Relaxed structures from a DFT study of 2H-WS2 (P63/mmc) with Mo on 4.17% of the W sites (7.7×10²⁰ cm⁻³); bulk layered crystal, periodic array of neutral dopants, at the undoped r2SCAN+rVV10 lattice

They can include metastable forms, forms that only their symmetry keeps from distorting, and reference structures, such as a clean host or a free molecule. Many lattices were held, and may come from another functional.

A doped cell (1 Mo, 48 S and 23 W atoms), relaxed in r2SCAN+rVV10 on the undoped crystal's lattice:
72
Lattice="0 -10.9829 0 -9.5115 -5.4914 0 0 0 -12.4942" pbc="T T T"
S -9.506 -12.813 -10.939
S -6.332 -12.819 -10.939
S -7.918 -10.074 -10.94
S -4.749 -10.075 -10.94
S -1.579 -10.069 -10.939
S -9.507 -7.323 -10.939
S -6.341 -7.329 -10.939
S -3.169 -7.327 -10.939
S -7.922 -4.578 -10.939
S -4.752 -4.583 -10.939
S -1.583 -4.583 -10.939
S -3.16 -1.838 -10.938
W -9.506 -14.644 -9.373
W -7.917 -11.899 -9.374
W -4.747 -11.905 -9.373
Mo -9.506 -9.157 -9.375
W -6.337 -9.163 -9.374
W -3.166 -9.157 -9.373
W -7.926 -6.41 -9.374
W -4.755 -6.414 -9.373
W -1.585 -6.408 -9.374
W -6.335 -3.666 -9.373
W -3.164 -3.671 -9.373
W -1.574 -0.918 -9.373
S -9.506 -12.812 -7.809
S -6.333 -12.818 -7.807
S -7.919 -10.074 -7.809
S -4.749 -10.075 -7.808
S -1.579 -10.069 -7.807
S -9.506 -7.324 -7.809
S -6.341 -7.33 -7.809
S -3.168 -7.327 -7.807
S -7.922 -4.578 -7.807
S -4.752 -4.583 -7.807
S -1.582 -4.583 -7.809
S -3.16 -1.838 -7.808
S -7.926 -11.898 -4.691
S -4.756 -11.898 -4.691
S -6.341 -9.152 -4.691
S -3.171 -9.152 -4.691
S 0 -9.152 -4.691
S -7.926 -6.407 -4.692
S -4.756 -6.407 -4.691
S -1.585 -6.406 -4.691
S -6.341 -3.661 -4.691
S -3.17 -3.661 -4.691
S 0 -3.661 -4.691
S -1.585 -0.915 -4.692
W -6.341 -12.813 -3.125
W -7.926 -10.067 -3.125
W -4.756 -10.067 -3.125
W -1.585 -10.067 -3.125
W -6.341 -7.322 -3.125
W -3.171 -7.322 -3.125
W 0 -7.322 -3.125
W -7.926 -4.576 -3.125
W -4.756 -4.576 -3.125
W -1.585 -4.576 -3.125
W -3.17 -1.83 -3.125
W 0 -1.83 -3.125
S -7.926 -11.898 -1.559
S -4.756 -11.898 -1.559
S -6.341 -9.152 -1.559
S -3.17 -9.152 -1.559
S 0 -9.152 -1.559
S -7.926 -6.406 -1.559
S -4.756 -6.406 -1.559
S -1.585 -6.406 -1.559
S -6.341 -3.661 -1.559
S -3.17 -3.661 -1.559
S 0 -3.661 -1.559
S -1.585 -0.915 -1.559
